{"formula": "CSe", "sg": "No. 198", "xc": "rVV10", "remark": "without LO-TO splitting", "highest zone-center phonon [cm⁻¹]": 938}
{"formula": "PtNi5", "sg": "P4/mmm", "xc": "MACE-MPA-0 (machine-learned potential)", "lowest optical phonon at the zone centre (negative if imaginary) [cm⁻¹]": 82.44}
{"formula": "BaPdSiGe2", "sg": "No. 42", "xc": "WC", "volume [Å³ per atom]": 21}
{"formula": "SiPtO4", "sg": "No. 109", "xc": "DFT-LDA", "theoretical smallest direct gap [eV]": 1.370}
{"formula": "CaAg3Ga2", "sg": "No. 65", "xc": "r²SCAN", "phonon-limited resistivity at 300 K [μΩ cm]": 18}
{"formula": "Ge3Si2C", "sg": "I-4m2", "case": "-1% biaxial strain in the (001) plane", "xc": "r²SCAN", "strain normal to the (001) plane [%]": 0.694}
{"formula": "ordered Mg0.5Zn0.5S0.75Te0.25", "sg": "No. 65", "case": "keeping the Mg2Cd2S3Te lattice", "xc": "r²SCAN", "density of states within about 0.2 eV of the Fermi level [states/eV per atom]": 0.120}
{"formula": "Hf2GaN", "sg": "No. 160", "case": "pressurized to 2.5 GPa", "xc": "r²SCAN", "lattice constant a [Å]": 3.175, "lattice constant c [Å]": 20.90, "density [g/cm³]": 12.03, "mean distance to the nearest neighbour [Å]": 2.385, "shortest distance from Hf to its first shell of neighbours [Å]": 2.214, "longest distance from Hf to its first shell of neighbours [Å]": 2.249}
{"formula": "cubic TiS2", "sg": "Fd-3m", "xc": "r²SCAN", "remark": "doubtful", "lowest optical phonon at the zone centre (negative if imaginary) [cm⁻¹]": -58.20}
{"formula": "SrRu2O6", "sg": "No. 162", "xc": "GGA-PBEsol", "formation energy [eV per atom]": -1.6}
{"formula": "YZr2Au", "sg": "No. 99", "xc": "HISS+SOC", "density of states within about 0.2 eV of the Fermi level [states/eV per atom]": 0.539, "mean Fermi velocity [10⁵ m/s]": 4.103}
{"formula": "LuTi2Ga4", "sg": "No. 139", "xc": "vdW-DF-cx", "density of states within about 0.2 eV of the Fermi level [states/eV per atom]": 0.801}
{"formula": "Heusler MnCo2Si", "case": "(001) biaxial strain, ε = +1%", "xc": "HSE", "volume [Å³ per atom]": 11, "lab value": "unstrained MnCo2Si (Fm-3m): volume 11.09 Å³/atom (diffraction)"}
{"formula": "W2TiSiC4", "sg": "No. 156", "case": "(0001) biaxial strain, ε_∥ = +2%, ε_⊥ = 0", "xc": "GGA-PBEsol", "lowest optical phonon at the zone centre (negative if imaginary) [cm⁻¹]": 66.91}
{"formula": "MoGe", "sg": "No. 198", "xc": "HISS", "theoretical band gap [eV]": 0.0}
{"formula": "SnGe5", "sg": "No. 44", "xc": "GGA-PBEsol", "remark": "without LO-TO splitting", "highest zone-center phonon [cm⁻¹]": 277}
{"formula": "ordered CsLiTe0.75S0.25", "sg": "No. 107", "xc": "r²SCAN", "formation energy [eV per atom]": -1.3}
{"formula": "Pt2Pd", "sg": "No. 139", "xc": "HISS", "density of states within about 0.2 eV of the Fermi level [states/eV per atom]": 1.066, "mean Fermi velocity [10⁵ m/s]": 5.182}
{"formula": "InAsO4", "sg": "No. 141", "xc": "r²SCAN", "density [g/cm³]": 5.772, "mean distance to the nearest neighbour [Å]": 1.782, "lattice constant a [Å]": 6.847, "lattice constant c [Å]": 6.227}
{"formula": "CsSrAlI6", "sg": "P312", "xc": "PET-OMAD-S (machine-learned potential)", "remark": "without LO-TO splitting", "highest zone-center phonon [cm⁻¹]": 246}
{"formula": "BeGaAlTe4", "sg": "I-4", "case": "-0.8% biaxial strain in the (001) plane", "xc": "HISS+SOC", "remark": "without LO-TO splitting", "highest zone-center phonon [cm⁻¹]": 469}
{"formula": "AlBAs2", "sg": "No. 115", "case": "ε_[001] = +0.8%, uniaxial", "xc": "r²SCAN", "energy relative to the unstrained cell [meV/atom]": 0.596, "uniaxial stress, positive in tension [GPa]": 1.325}
{"formula": "ordered GaP0.2As0.6Sb0.2", "sg": "No. 160", "case": "keeping the In5PAs3Sb lattice", "xc": "r²SCAN", "mean distance to the nearest neighbour [Å]": 2.621, "mean distance from the Ga site to its 4 nearest neighbours [Å]": 2.669}
{"formula": "GaAl4As2Bi3", "sg": "No. 119", "xc": "PET-OMAD-S (machine-learned potential)", "elastic constant C44 [GPa]": 33.72, "Poisson's ratio (Hill average)": 0.286, "longitudinal speed of sound in a polycrystal [km/s]": 3.788, "transverse speed of sound in a polycrystal [km/s]": 2.074, "elastic Debye temperature [K]": 226.7}
{"formula": "RePd2PtO6", "sg": "Cmmm", "xc": "DFT-LDA", "remark": "doubtful: it includes the strain energy of another functional's geometry", "formation energy [eV per atom]": -0.9}
{"formula": "ordered Co2Hf0.5Zr0.5Si2", "sg": "No. 65", "xc": "MACE-MPA-0 (machine-learned potential)", "remark": "without LO-TO splitting", "highest zone-center phonon [cm⁻¹]": 475}
{"formula": "MoSiN2", "sg": "P3m1", "xc": "PET-MAD-S 1.6 (machine-learned potential)", "shear modulus (Hill average) [GPa]": 194.9, "Young's modulus (Hill average) [GPa]": 487.7, "elastic constant C11 [GPa]": 634.8, "elastic constant C12 [GPa]": 234.7, "elastic constant C13 [GPa]": 141.8, "elastic constant C33 [GPa]": 634.8}
{"formula": "Sc3SiTe2", "sg": "No. 71", "xc": "r²SCAN", "theoretical band gap [eV]": 0.0}
{"formula": "CoSb2", "sg": "No. 140", "xc": "AM05", "density of states within about 0.2 eV of the Fermi level [states/eV per atom]": 0.847}
{"formula": "Ti4Ta4CrMo", "sg": "No. 2", "case": "(001) biaxial strain, ε = -3.6%", "xc": "optB88-vdW", "theoretical band gap [eV]": 0.0}
{"formula": "La2AgF8", "sg": "No. 12", "xc": "PET-MAD-S 1.6 (machine-learned potential)", "remark": "without LO-TO splitting", "highest zone-center phonon [cm⁻¹]": 452}
{"formula": "Ca3GaO", "sg": "Pm-3m", "case": "+0.8% biaxial strain in the (001) plane", "xc": "TM", "remark": "doubtful: the k-mesh, or the interpolation on it, may be too coarse", "volume [Å³ per atom]": 22}